Simulation summary

formula & space group & functional & remark & mean atomic volume [A^3/atom] & experiment \\
\hline
Ta4SnC2P & P-6m2, No. 187 & DFT-r2SCAN & - & 15 & - \\
AgCNS & C2/c & DFT-r2SCAN & - & 18 & volume 17.71 Å³/atom (diffraction) \\
Pt2AuSn6 & P-31m & DFT-r2SCAN & - & 25 & - \\
MgCd2Sn2Se5 & R3m, No. 160 & MACE-MPA-0 (machine-learned potential) & - & 25 & - \\
Pu2Pd2In & P4/mbm & PET-OMat-S (machine-learned potential) & not the ground state & 23 & - \\
PbTiO3 & P21/m, No. 11 & SevenNet-0+D3(BJ) (machine-learned potential) & - & 14 & PbTiO3 (P4mm): volume 12.67 Å³/atom (158 K, diffraction) \\
La3Sc3As2S & Cm, No. 8 & DFT-r2SCAN & - & 26 & - \\
ZrTi6Ge4 & R-3m & DFT-PBEsol & - & 16 & - \\
SrH4N2 & I41/amd, No. 141 & SevenNet-0 (machine-learned potential) & - & 12 & volume 11.58 Å³/atom (diffraction) \\
WV2O6 & P42/mnm, No. 136 & DFT-r2SCAN & - & 11 & volume 10.55 Å³/atom (diffraction) \\
MnRh5Cu2 & I4/mmm, No. 139 & PET-OMat-S (machine-learned potential) & - & 13 & - \\
Ca2GeTe3 & Immm & DFT-r2SCAN & - & 31 & - \\
Fe2CoNi5 & Cmmm, No. 65 & DFT-r2SCAN & - & 11 & - \\
Cu4ZnCdGe2Te8 & C2, No. 5 & PET-MAD-S 1.6 (machine-learned potential) & - & 28 & - \\
Li2ZnSi & F-43m, No. 216 & SevenNet-l3i5 (machine-learned potential) & - & 14 & Li2ZnSi (P-3m1): volume 16.06 Å³/atom (diffraction) \\
SrWO4 & P2/c, No. 13 & DFT-PBEsol & - & 14 & - \\
GaSi2P & I-42d, No. 122 & DFT (LDA) & - & 20 & - \\
La3YPo4 & Pm-3m & PET-MAD-S 1.6 (machine-learned potential) & - & 35 & - \\
MnCuO2 & I4122, No. 98 & SevenNet-l3i5 (machine-learned potential) & - & 12 & MnCuO2 (C2/m): volume 11.38 Å³/atom (diffraction) \\
Ag3PtCu2Al10 & Amm2, No. 38 & EAM (force field) & - & 16 & - \\
Cd4ZnS4Te & Imm2, No. 44 & Stillinger-Weber (force field) & - & 25 & - \\
VPdAu & I4mm, No. 107 & DFT-PBEsol & - & 15 & - \\
NaHg2GaO4 & I-42m & r2SCAN0 & - & 15 & - \\
Fe2CoNi4 & R3m, No. 160 & DFT-PBEsol & - & 11 & - \\